r²SCAN predicts that AgCCd₂Cl [Pmm2, orthorhombic] (P4mm configuration) has an a of 4.574 Å, a b of 4.574 Å, a unit-cell parameter c of 4.428 Å, a ρ of 6.814 g/cm^3 and an average nearest-neighbor distance ⟨d_NN⟩ of 2.394 Å.
GGA-PBEsol predicts that VW [I41/amd] (-3% biaxial strain in the (001) plane) has an a of 5.951 Å, a unit-cell parameter c of 6.310 Å, a ρ of 13.96 g/cm^3, an average nearest-neighbor distance ⟨d_NN⟩ of 2.630 Å, a min. W–1NN distance of 2.630 Å and a first-shell W bond distance (max.) of 2.630 Å.
GGA-PBE gives AlCo₂Ti [P4/mmm, tetragonal] ((110) in-plane biaxial strain of +2%) an a of 4.123 Å, a unit-cell parameter c of 2.988 Å, a ρ of 6.303 g/cm^3, an average nearest-neighbor distance ⟨d_NN⟩ of 2.546 Å, a min. Co–1NN distance of 2.546 Å and a first-shell Co bond distance (max.) of 2.546 Å.
GGA-PBE gives Na4RuIrO6 [C2] an a of 5.492 Å, a b of 9.507 Å, a unit-cell parameter c of 5.665 Å, a ρ of 5.724 g/cm^3, an average nearest-neighbor distance ⟨d_NN⟩ of 2.127 Å and a conventional unit cell angle β of 109.3 °.
r²SCAN gives ordered NbAs₀.₂₅P₀.₇₅ [Pmm2, orthorhombic] ((001) in-plane biaxial strain of -2%) an a of 3.290 Å, a b of 3.307 Å, a unit-cell parameter c of 11.76 Å, a ρ of 7.004 g/cm^3, an average nearest-neighbor distance ⟨d_NN⟩ of 2.530 Å and a min. Nb–1NN distance of 2.521 Å.
GGA-PBEsol gives Li₂NbO₆Ta [R3̄, rhombohedral] (-2% [11̄00] uniaxial strain) an a of 5.092 Å, a unit-cell parameter c of 13.82 Å, a ρ of 6.095 g/cm^3, an average nearest-neighbor distance ⟨d_NN⟩ of 1.966 Å, a min. Ta–1NN distance of 1.979 Å and a first-shell Ta bond distance (max.) of 1.986 Å.
PBE+D3(BJ) gives MoReS₈W₂ [Cm, monoclinic] ((100) in-plane biaxial strain of -1%) an a of 24.84 Å, a b of 3.113 Å, a unit-cell parameter c of 5.399 Å, a ρ of 7.384 g/cm^3, an average nearest-neighbor distance ⟨d_NN⟩ of 2.393 Å and a min. Mo–1NN distance of 2.395 Å.
LDA gives N₂SrZr [R3̄m, rhombohedral] ((0001) in-plane biaxial strain of -2.4%) an a of 3.237 Å, a unit-cell parameter c of 17.68 Å, a ρ of 6.423 g/cm^3, an average nearest-neighbor distance ⟨d_NN⟩ of 2.302 Å, a min. N–1NN distance of 2.214 Å and a first-shell N bond distance (max.) of 2.214 Å. As measured, unstrained N2SrZr (R-3m) has a = 3.373, c = 17.676 Å (powder X-ray diffraction).
GGA-PBEsol predicts that spinel MnO₄Ti₂ has an a of 8.463 Å, a ρ of 4.704 g/cm^3, an average nearest-neighbor distance ⟨d_NN⟩ of 1.992 Å, a min. Mn–1NN distance of 1.974 Å and a first-shell Mn bond distance (max.) of 1.974 Å. In the lab, it shows a = 8.6 Å (spinel, powder) and a density of 4.37 g/cm³ (spinel, pycnometry).
GGA-PBE gives Ga₂NP [P3m1, trigonal] ((0001) in-plane biaxial strain of -1.5%) an a of 3.501 Å, a unit-cell parameter c of 5.940 Å, a ρ of 4.856 g/cm^3, an average nearest-neighbor distance ⟨d_NN⟩ of 2.079 Å, a min. N–1NN distance of 1.976 Å and a first-shell N bond distance (max.) of 2.099 Å.
GGA-PBEsol gives Se₅Te₄ [P1, triclinic] ((100) in-plane biaxial strain of -0.75%) an a of 6.906 Å, a b of 6.830 Å, a unit-cell parameter c of 6.832 Å, a ρ of 6.101 g/cm^3, an average nearest-neighbor distance ⟨d_NN⟩ of 2.604 Å and a min. Te–1NN distance of 2.662 Å.
r²SCAN predicts that BiNaO₆Sn₂ [P4mm, tetragonal] (at a pressure of 1.5 GPa) has an a of 5.732 Å, a unit-cell parameter c of 4.067 Å, a ρ of 7.025 g/cm^3, an average nearest-neighbor distance ⟨d_NN⟩ of 2.100 Å, a min. Na–1NN distance of 2.591 Å and a first-shell Na bond distance (max.) of 2.894 Å.
GGA-PBEsol gives C₃Hf₂NZr₂ [R3̄m, rhombohedral] ((0001) in-plane biaxial strain of -1.2%) an a of 3.225 Å, a unit-cell parameter c of 32.11 Å, a ρ of 10.15 g/cm^3, an average nearest-neighbor distance ⟨d_NN⟩ of 2.278 Å, a min. C–1NN distance of 2.268 Å and a first-shell C bond distance (max.) of 2.312 Å.
GGA-PBE gives B₂BaCuO₅ [C2, monoclinic] ((001) in-plane biaxial strain of +3%) an a of 6.689 Å, a b of 9.531 Å, a unit-cell parameter c of 3.972 Å, a ρ of 3.995 g/cm^3, an average nearest-neighbor distance ⟨d_NN⟩ of 1.593 Å and a min. Cu–1NN distance of 1.971 Å. Experimentally, B2BaCuO5 (C2) has a = 6.485, b = 9.165, c = 3.971 Å (on the paper's own axes).
GGA-PBEsol predicts that HfO2 [Pca21] (+3% biaxial strain in the (001) plane) has an a of 5.361 Å, a b of 5.148 Å, a unit-cell parameter c of 4.938 Å, a ρ of 10.26 g/cm^3, an average nearest-neighbor distance ⟨d_NN⟩ of 2.070 Å and a min. Hf–1NN distance of 2.050 Å. Experiment gives unstrained HfO2 (phase not stated) a density of 10.01 g/cm³.
PBE+D3(BJ) gives Bi₃SeTe₂ [P3m1, trigonal] ((0001) in-plane biaxial strain of -1%) an a of 4.318 Å, a unit-cell parameter c of 23.60 Å, a ρ of 8.378 g/cm^3, an average nearest-neighbor distance ⟨d_NN⟩ of 3.028 Å, a min. Se–1NN distance of 2.902 Å and a first-shell Se bond distance (max.) of 2.919 Å.
GGA-PBEsol predicts that AsClMg₂ [R3m, rhombohedral] has an a of 4.366 Å, a unit-cell parameter c of 18.86 Å, a ρ of 2.544 g/cm^3, an average nearest-neighbor distance ⟨d_NN⟩ of 2.531 Å, a min. Cl–1NN distance of 2.658 Å and a first-shell Cl bond distance (max.) of 2.741 Å.
GGA-PBEsol gives ordered PbSe₀.₅Te₀.₅ [R3̄m, rhombohedral] ((0001) in-plane biaxial strain of +1%) an a of 4.480 Å, a unit-cell parameter c of 21.47 Å, a ρ of 8.288 g/cm^3, an average nearest-neighbor distance ⟨d_NN⟩ of 3.112 Å, a min. Pb–1NN distance of 3.078 Å and a first-shell Pb bond distance (max.) of 3.216 Å.
GGA-PBE gives Al3PAsSb [P3m1] (at 4 GPa) an a of 4.035 Å, a unit-cell parameter c of 9.934 Å, a ρ of 3.659 g/cm^3, an average nearest-neighbor distance ⟨d_NN⟩ of 2.427 Å, a min. P–1NN distance of 2.354 Å and a first-shell P bond distance (max.) of 2.425 Å.
GGA-PBE gives LaO₆RbZr₂ [Amm2, orthorhombic] an a of 8.388 Å, a b of 5.887 Å, a unit-cell parameter c of 5.945 Å, a ρ of 5.688 g/cm^3, an average nearest-neighbor distance ⟨d_NN⟩ of 2.204 Å and a min. Zr–1NN distance of 2.067 Å.
GGA-PBE predicts that BaPI [Cc] (+1.6% biaxial strain in the (010) plane) has an a of 10.31 Å, a b of 4.986 Å, a unit-cell parameter c of 9.815 Å, a ρ of 4.386 g/cm^3, an average nearest-neighbor distance ⟨d_NN⟩ of 2.883 Å and a min. I–1NN distance of 2.637 Å.
GGA-PBEsol gives CoNi₂Si₆ [Immm, orthorhombic] (-1.5% [100] uniaxial strain) an a of 3.722 Å, a b of 5.394 Å, a unit-cell parameter c of 11.32 Å, a ρ of 5.037 g/cm^3, an average nearest-neighbor distance ⟨d_NN⟩ of 2.298 Å and a min. Co–1NN distance of 2.294 Å.
GGA-PBE predicts that cubic perovskite AlLaO₃ has an a of 3.812 Å, a ρ of 6.410 g/cm^3, an average nearest-neighbor distance ⟨d_NN⟩ of 2.064 Å, a min. O–1NN distance of 1.906 Å and a first-shell O bond distance (max.) of 1.906 Å. In the lab, it shows a = 3.792 Å (cubic, cubic cell). In the lab, AlLaO3 (pseudocubic perovskite, R-3c) shows a density of 6.51 g/cm³ (single crystal, 298 K).
GGA-PBEsol gives ordered GaP₀.₅As₀.₅ [F4̄3m, cubic] an a of 11.10 Å, a ρ of 4.772 g/cm^3 and an average nearest-neighbor distance ⟨d_NN⟩ of 2.384 Å.
GGA-PBE predicts that As₂MgSn [R3m, rhombohedral] (-1.5% [0001] uniaxial strain) has an a of 4.355 Å, a unit-cell parameter c of 20.75 Å, a ρ of 4.281 g/cm^3, an average nearest-neighbor distance ⟨d_NN⟩ of 2.605 Å, a min. Sn–1NN distance of 2.567 Å and a first-shell Sn bond distance (max.) of 2.754 Å.
GGA-PBEsol gives ZrS2 [P21/c] (-0.8% biaxial strain in the (010) plane) an a of 5.985 Å, a b of 6.378 Å, a unit-cell parameter c of 6.243 Å, a ρ of 4.387 g/cm^3, an average nearest-neighbor distance ⟨d_NN⟩ of 2.525 Å and a min. S–1NN distance of 2.489 Å. In the lab, unstrained ZrS2 (phase not stated) shows a density of 3.87 g/cm³ (hexagonal).
GGA-PBE predicts that Fe₄Ge₅Ni₂ [C2/m, monoclinic] has an a of 9.943 Å, a b of 7.794 Å, a unit-cell parameter c of 7.761 Å and a conventional unit cell angle β of 109.6 °.
GGA-PBE predicts that WC-type NW (+0.8% [11̄00] uniaxial strain) has an a of 2.888 Å, a unit-cell parameter c of 2.899 Å, a ρ of 15.77 g/cm^3, an average nearest-neighbor distance ⟨d_NN⟩ of 2.204 Å, a min. W–1NN distance of 2.204 Å and a first-shell W bond distance (max.) of 2.211 Å. Experiment gives NW (hexagonal, WC type (Bh), P-6m2) a = 2.893, c = 2.826 Å (possibly oxygen-containing). Experiment gives unstrained NW (hexagonal, P-6m2) a density of 15940 kg/m³.
PBE+D3(BJ) gives S₆Sn₂Ti [P3̄m1, trigonal] an a of 3.578 Å, a unit-cell parameter c of 17.17 Å, a ρ of 4.167 g/cm^3, an average nearest-neighbor distance ⟨d_NN⟩ of 2.526 Å, a min. Sn–1NN distance of 2.558 Å and a first-shell Sn bond distance (max.) of 2.558 Å.
GGA-PBE gives C₂SiTi [Cm, monoclinic] (at a pressure of 4 GPa) an a of 36.59 Å, a b of 3.187 Å, a unit-cell parameter c of 5.568 Å, a ρ of 3.583 g/cm^3, an average nearest-neighbor distance ⟨d_NN⟩ of 1.918 Å and a min. Ti–1NN distance of 1.969 Å.
GGA-PBE predicts that MgSSeZn [P3m1, trigonal] ((0001) in-plane biaxial strain of -1%) has an a of 3.997 Å, a unit-cell parameter c of 26.66 Å, a ρ of 3.614 g/cm^3, an average nearest-neighbor distance ⟨d_NN⟩ of 2.438 Å, a min. Mg–1NN distance of 2.446 Å and a first-shell Mg bond distance (max.) of 2.586 Å.
r²SCAN gives AlAs₃In₂ [Pm, monoclinic] (+1.2% [100] uniaxial strain) an a of 7.387 Å, a b of 4.196 Å, a unit-cell parameter c of 10.30 Å, a ρ of 5.010 g/cm^3, an average nearest-neighbor distance ⟨d_NN⟩ of 2.538 Å and a min. In–1NN distance of 2.604 Å.